{"formula": "cotunnite-type BaCl2", "xc": "PBEsol", "unit-cell parameter a [angstrom]": 7.773, "cell parameter along the b axis [angstrom]": 4.682, "lattice parameter c [angstrom]": 9.359, "crystallographic density D_x [g/cm³]": 4.061, "average distance from each atom to its closest neighbor [angstrom]": 3.087, "smallest interatomic separation [angstrom]": 3.036, "experiment": "a = 7.865, b = 4.731, c = 9.421 Å (quoted from Brackett et al., on the paper's own axes), density = 3.9 g/cm³ (298 K)"}
{"formula": "Ge3Si3N8", "sg": "C2", "case": "Sb substituting for Ge (site 1 of 2), 1 in 6", "xc": "PBE", "computed largest energy gap near the Fermi level [eV]": 1.131, "computed occupied-unoccupied gap [eV]": 0.000}